Simulation summary

## Nb₅PbSe₈ (C2/m, No. 12)
DFT-r2SCAN results
atomic volume: 21.1 Å³/atom

## Ba₃O₇Ti₂ (C2, No. 5)
DFT-r2SCAN results
atomic volume: 17.7 Å³/atom

## AlSiTe₃ (P3̄1m, No. 162)
DFT-r2SCAN results
atomic volume: 30.6 Å³/atom

## La₂O₂Te (P3̄m1, No. 164)
r2SCAN+rVV10 results
atomic volume: 22.4 Å³/atom
measured: La2O2Te (I4/mmm): volume 22.13 Å³/atom (diffraction)

## Br₂InRb (Pnma, No. 62)
r2SCAN+rVV10 results
atomic volume: 35.0 Å³/atom

## FeMn₂Se₄ (I4̄2m, No. 121)
DFT-r2SCAN results
atomic volume: 24.5 Å³/atom

## BaO (Cmcm)
r2SCANh results
atomic volume: 22.0 Å³/atom

## sulvanite-type Cu₃TaTe₄
DFT-r2SCAN results
atomic volume: 26.5 Å³/atom

## BaCu2S2 (I4/mmm)
DFT-r2SCAN results
atomic volume: 19.1 Å³/atom
measured: BaCu2S2 (Pnma): volume 19.67 Å³/atom (diffraction)

## ordered Hf₀.₅Ti₀.₅B₂ (Immm, No. 71)
DFT-r2SCAN results
atomic volume: 9.2 Å³/atom

## CaP₂Sr₂ (P3m1, No. 156)
LAK results
atomic volume: 30.8 Å³/atom

## AgNiO₅Sr₃ (Imm2, No. 44)
DFT-r2SCAN results
atomic volume: 14.8 Å³/atom

## ZrMn4Ga2Sn (I4/mmm)
r2SCAN+rVV10 results
atomic volume: 16.1 Å³/atom

## C40 CrSi₂
DFT-PBE results
atomic volume: 11.9 Å³/atom
measured: volume 12.02 Å³/atom (diffraction)

## CeO₄Ti (I4₁/amd, No. 141)
DFT-PBE results
atomic volume: 14.3 Å³/atom

## AuCrS₂ (R3̄m, No. 166)
DFT-PBE results
atomic volume: 19.2 Å³/atom
measured: AuCrS2 (R3m): volume 18.78 Å³/atom (diffraction)